[r2SCAN+rVV10] SrBrCl (P21/m): volume per atom = 31.9 Å³/atom
[r2SCAN] Y3RuSi3 (C2/m): volume per atom = 20.3 Å³/atom
[r2SCAN+U] KNi3P3O11 (P2_1/c, no. 14): volume per atom = 11.2 Å³/atom; vs measured: volume 11.23 Å³/atom (296 K, diffraction)
[r2SCAN] Pd3MnAs2 (P-1, no. 2): volume per atom = 15.7 Å³/atom
[r2SCAN] MgNi3In2 (Cmmm): volume per atom = 14.7 Å³/atom
[r2SCAN] La3Cu4Al2 (C2/m): volume per atom = 21.3 Å³/atom
[r2SCAN] ZnAu2Ag3 (Cmmm, no. 65): volume per atom = 16.8 Å³/atom
[r2SCAN+rVV10] BPBr6 (Pnma, no. 62): volume per atom = 29.1 Å³/atom
[r2SCAN+rVV10] TlSbBr6 (C2/c, no. 15): volume per atom = 33.4 Å³/atom
[r2SCAN] AuWHf2 (P4/mmm, no. 123): volume per atom = 18.8 Å³/atom
[r2SCAN+rVV10] BeSe (beryllium selenide) (P4/nmm, no. 129): volume per atom = 18.7 Å³/atom
[r2SCAN+rVV10] rock-salt rubidium hydride (Fm-3m, no. 225): volume per atom = 26.3 Å³/atom; vs measured: volume 27.50 Å³/atom (diffraction)
[r2SCAN] TaTiGe2As2 (P4mm, no. 99): volume per atom = 16.7 Å³/atom
[r2SCAN] Ta2V4W5 (P-1): volume per atom = 15.3 Å³/atom
[r2SCAN] CaCuRhO4 (Imma): volume per atom = 12.2 Å³/atom
[r2SCAN] RuMnRbAs2 (I-4m2, no. 119): volume per atom = 22.6 Å³/atom